r²SCAN+rVV10 predicts that CaZnSe2 (P-4m2) has a volume per atom of 28 Å³ per atom. DFT-r2SCAN gives ordered TmGe0.75Si0.25 (Pmm2) a volume per atom of 21 Å³ per atom. DFT-r2SCAN gives Nb5Ga4 (P63/mcm) a volume per atom of 17 Å³ per atom. In the lab, it shows a volume of 16.60 Å³/atom (diffraction). DFT-r2SCAN gives MgTiAu2 (Fm-3m) a volume per atom of 17 Å³ per atom.